First-principles data

Calculations on Cu4 Pd4 Pt3 (C2/m) with r2SCAN yield a density of 13.72 g/cm³ and a states at Fermi level of 0.77 per eV per atom.
Calculations on double perovskite Sr2InSbO6 with DD-r2SCANH with spin-orbit coupling yield a calculated band gap of 4.78 eV. In the lab, it shows an optical gap of 4.0 eV (roughly, leaving aside a weak absorption at lower energies, at room temperature, by diffuse reflectance, on a powder).